First-principles data

[DFT (PBE)] tetragonal Mg₂SnSiN₄(100) slab in No. 82, slab thickness = 9.5 Å: IP = 5.3 eV
[rigid-ion Morse (force field)] tetragonal BaCaTi₂O₆ in No. 123: ΔH_mix relative to BaTiO₃ (Pm-3m) and CaTiO₃ (Pm-3m) = 12.40 meV per atom
[rigid-ion Morse (force field)] tetragonal ZrGeO₄ (zirconium germanate) in No. 119, (100) slab, slab thickness = 7.7 Å: E_surf = 1.8 J/m²
[vdW-DF-C09] trigonal YScN₂ in No. 156, neutral Liᵢ, simulation box of 36 atoms: computed E_LUMO − E_HOMO = 0.000 eV
[MACE-MPA-0 (machine-learned potential)] monoclinic Ga₃AlN₄ in No. 6, neutral Oᵢ, 32-atom host supercell, chemical potentials taken from the elemental phases: formation energy E_f = 0.9 eV
[DFT (PBEsol)] monoclinic Sn₂Sb₂Te₅(010) slab in No. 8, slab thickness = 9.3 Å: mean NN distance = 2.939 angstrom, slab thickness d between the centres of the outermost atoms = 6.964 angstrom, closest atom–atom distance = 2.814 angstrom
[HSE06@PBE] WSSe in Cm, sheet, 1 layer: computed smallest valence-to-conduction band gap at the same k-point = 2.229 eV; vs experiment: WSSe (alloy, P63/mmc): optical gap = 1.77 eV (1 layer, micro-photoluminescence peak)
[revTPSS] tetragonal LiAlO₂ (lithium aluminate) in No. 92, (001) slab, slab thickness = 4.7 Å (remark: doubtful: it includes the strain energy of another functional's geometry): E_surf = 1.7 J/m²